Computed values

Calculations on In3AsSb2 in Imm2, orthorhombic (+1.5% (001) biaxial strain) with r2SCAN+D3(BJ)-ATM yield a volume of 33 Å³ per atom.
Calculations on rutile SnO2 with DFT (r2SCAN) (remark: doubtful) yield a volume of 12 Å³ per atom. When it is measured, the volume is 11.92 Å³/atom (diffraction).